Calculations on pyrite-type platinum diantimonide with r2SCAN+D4 yield a cell volume per atom of 22.7 Å³/atom. As measured, it has a volume of 22.28 Å³/atom (diffraction). Calculations on alpha-bismuth iron oxide with optB86b-vdW yield a stiffness matrix element C33 of 145 GPa, a stiffness matrix element C44 of 36.9 GPa and a stiffness matrix element C66 of 44.7 GPa. Measurements on BiFeO3 (R3c) find a C44 of 40 GPa (by acoustic pump-probe spectroscopy, on a single crystal). With MS2, we obtain for magnesium aluminium oxide spinel (remark: without LO-TO splitting) a highest-frequency Γ mode without LO–TO splitting of 766 cm⁻¹. Experiment gives it a highest zone-centre phonon of 768 cm⁻¹ (cubic spinel, single crystal, confocal Raman). With PBE0, we obtain for defect chalcopyrite mercury gallium sulfide (I-4) a length of lattice vector a of 5.592 Å and a lattice parameter c of 10.311 Å. Experimentally, it has a = 5.507, c = 10.23 Å (tetragonal). With DFT-LDA, we obtain for Zn4Si2O7(OH)2·H2O (Imm2) a cell volume per atom of 11.0 Å³/atom. As measured, it has a volume of 11.46 Å³/atom (70 K, diffraction). Calculations on KBaB5O9 (P21/c) (at the r2SCAN geometry) with r2SCAN0 yield a computed energy band gap of 7.80 eV. Calculations on L21 Mn2VGa with DFT (PBEsol) yield a Mn spin moment of 1.28 μB and a V spin moment of 0.62 μB. In the lab, Mn2VGa (Fm-3m) shows an ordered moment of -1.28 μB (for Mn, 295 K, neutron diffraction at room temperature) and an ordered moment of 0.7 μB (for V, with roughly 8% anti-site disorder, at 6 K, by neutron diffraction). Calculations on Zn2P2S6 (C2/m) with rVV10 yield a cell volume per atom of 20.4 Å³/atom. Calculations on Co2SiO4 (Pnma) with BEEF-vdW yield a length of lattice vector a of 10.424 Å, a b-axis length of 6.049 Å and a lattice parameter c of 4.851 Å. Experimentally, Co2SiO4 (Pnma) has a = 10.287, b = 5.989, c = 4.778 Å (55 K, diffraction, on the paper's own axes). With r2SCAN0, we obtain for gamma′-trinickel aluminide a length of lattice vector a of 3.522 Å. When Ni3Al (Pm-3m) is measured, a = 3.589 Å (L1_2, 298 K). Calculations on spinel iron thiochromite with rVV10 yield a magnetic moment of 0.29 μB per atom. As measured, it has a saturation moment per atom of 0.214 μB (spinel). Calculations on TlCr5Se8 (C2/m) with HSEsol yield a cell volume per atom of 20.9 Å³/atom. In experiments on TlCr5Se8 (C2/m), the volume is 20.76 Å³/atom (diffraction). With RPBE, we obtain for CsCl-type titanium nickelide a stiffness matrix element C33 of 170 GPa, a stiffness matrix element C44 of 47.1 GPa and a stiffness matrix element C66 of 47.1 GPa. When it is measured, the C44 is 40 GPa (B2). With HISS, we obtain for TlAsSe2 (P21/c) (on the r2SCAN+rVV10 structure) a computed minimum direct band gap of 1.62 eV. Calculations on jamesonite Pb4FeSb6S14 with DFT (PBEsol) yield a magnetic moment of 0.00 μB per atom. Calculations on hexagonal diiron phosphide with MS2 (remark: in its own antiferromagnetic order) yield a magnetic moment of 0.00 μB per atom. Experimentally, it has a saturation moment per atom of 0.9567 μB (hexagonal Fe2P type, magnetisation).